Calculated properties

With GGA-PBE, we obtain for K₂S₃O₁₀ (No. 5) a calculated band gap of 4.84 eV.
Calculations on RbBiMgNiO6 (P312) with HSE yield a calculated band gap of 3.44 eV.
With HSE, we obtain for KSn₂Br₅ (No. 140) a calculated band gap of 2.98 eV.
With HSE, we obtain for Na2Cu8Se5 (C2) a calculated band gap of 0.95 eV.
With LAK, we obtain for RbMgP (No. 129) a calculated band gap of 2.33 eV.
With GGA-PBE, we obtain for CoCl₂ (No. 166) a calculated band gap of 0.39 eV. Experimentally, it has an optical gap of 3.35 eV (single crystal, charge-transfer absorption edge).
Calculations on ordered InSb₀.₂₅As₀.₇₅ (No. 215) (start: HSE06) with GW (G₀W₀@HSE06) yield a calculated band gap of 0.22 eV.
Calculations on anti-Ruddlesden–Popper Ba4As2O (I4/mmm) with HSE yield a calculated band gap of 1.26 eV.
Calculations on MnPa₂O₆ (No. 15) with r²SCAN+U yield a calculated band gap of 2.72 eV.
Calculations on Cs₂Au₂Sb (No. 164) with HSE06 with spin-orbit coupling yield a calculated band gap of 1.75 eV.
With r²SCAN, we obtain for CeB₂C₂ (No. 127) a calculated band gap of 0.00 eV.
Calculations on CuScS₂ (No. 156) with HSE yield a calculated band gap of 1.85 eV. Measurements on CuScS2 (P3m1) find a band gap of 1.8 eV (optical absorption).
Calculations on ZnMn₂O₃ (No. 115) with HSE yield a calculated band gap of 1.84 eV.
With r²SCAN, we obtain for Cu4Rh5O10 (C2/m) a calculated band gap of 0.00 eV.
Calculations on HfTaO₃N (No. 4) with r²SCAN yield a calculated band gap of 3.33 eV. Experimentally, Ta0.5Hf0.5N0.5O1.5 (alloy, P21/c) has a band gap of 2.27 eV (diffuse reflectance).
With HSE, we obtain for FeBeSi (No. 153) a calculated band gap of 1.12 eV.